Calculated properties

At the r2SCAN level, YAl2Ge2 (P-3m1) shows a volume per atom of 20.7 Å³/atom. As measured, it has a volume of 20.52 Å³/atom (diffraction).
At the r2SCAN level, defect chalcopyrite CdIn2Te4 (I-4) shows a volume per atom of 36.4 Å³/atom. In the lab, CdIn2Te4 (I-4) shows a volume of 34.10 Å³/atom (diffraction).
According to r²SCAN+rVV10, SnO (Cmcm) has a volume per atom of 21.4 Å³/atom. In the lab, SnO (P4/nmm) shows a volume of 17.48 Å³/atom (diffraction).
According to r2SCAN, MgHf4C3 (R-3m) has a volume per atom of 15.3 Å³/atom.
At the r²SCAN+rVV10 level, In2ZrS4Br2 (C2/m) shows a volume per atom of 25.2 Å³/atom.
At the r2SCAN level, Sc2In4O9 (P-3c1) shows a volume per atom of 12.4 Å³/atom.
At the r2SCAN level, DyPdSb (P63mc) shows a volume per atom of 22.4 Å³/atom.
At the r²SCAN+rVV10 level, NbMo2NiB3 (Cmcm) shows a volume per atom of 10.5 Å³/atom.
At the r2SCAN level, NbMoSeS2 (P-1) shows a volume per atom of 18.4 Å³/atom.
At the r²SCAN+rVV10 level, NaTa2O5 (Cmmm) shows a volume per atom of 12.1 Å³/atom.
At the r2SCAN level, Ga3AsS3 (Pmn21) shows a volume per atom of 22.6 Å³/atom.
According to r²SCAN+rVV10, Li8Zn5Si3 (R3m) has a volume per atom of 14.4 Å³/atom.